Computed values

Compound	Symmetry	Functional	Volume [Å³ per atom]	experimental value
AgBiS2	Amm2, no. 38	vdW-DF-C09	22.5	AgBiS2 (P-3m1): volume 22.79 Å³/atom (diffraction)
CoNiSi4	C2/m, no. 12	PET-MAD-S 1.6 (machine-learned potential)	12.6	-